DFT results

trigonal Al₃ZnPt in P3m1, trigonal by DFT-PBE → volume per atom 16.6 Å^3/atom
rhombohedral Fe₆N₅ in R3̄m, rhombohedral by DFT-r2SCAN → volume per atom 10.8 Å^3/atom
orthorhombic NbTi₈N in Cmcm, orthorhombic by DFT-r2SCAN → volume per atom 16.1 Å^3/atom
rhombohedral ThCs₂I₃Cl₃ in R3, rhombohedral by DFT-r2SCAN → volume per atom 45.4 Å^3/atom
Cs2SrCaBr6 in P21/c by r²SCAN+rVV10 → volume per atom 37.9 Å^3/atom
cubic PtNiRb₂Cl₆ in Fm3̄m, cubic by r²SCAN+rVV10 → volume per atom 23.2 Å^3/atom
IrSeI in C2/m by r²SCAN+rVV10 → volume per atom 25.7 Å^3/atom
monoclinic Al₂Se₃ in Cc, monoclinic by r²SCAN+rVV10 → volume per atom 24.8 Å^3/atom [experimental value: volume 24.63 Å³/atom (diffraction)]
tetragonal AlOHF₂ in I4₁/amd, tetragonal by r²SCAN+rVV10 → volume per atom 11.7 Å^3/atom
monoclinic ZnCaF₄ in P2/c, monoclinic by DFT-r2SCAN → volume per atom 12.5 Å^3/atom [experimental value: ZnCaF4 (I41/a): volume 13.00 Å³/atom (diffraction)]
Mn2CoAs2 in P21/m by DFT-r2SCAN → volume per atom 15.6 Å^3/atom
NaLaTi2O6 in R32 by DFT-r2SCAN → volume per atom 11.5 Å^3/atom
orthorhombic ZrBaSe₃ in Pnma, orthorhombic by DFT-r2SCAN → volume per atom 28.5 Å^3/atom
tetragonal HfBa₂S₄ in I4/mmm, tetragonal by r²SCAN+D3 → volume per atom 27.2 Å^3/atom
orthorhombic CaLiC₂N in Cmc2₁, orthorhombic by DFT-PBEsol → volume per atom 11.7 Å^3/atom
tetragonal Li₂GeF₆ in P4₂/mnm, tetragonal by r²SCAN+rVV10 → volume per atom 9.9 Å^3/atom [experimental value: Li2GeF6 (P321): volume 10.48 Å³/atom (diffraction)]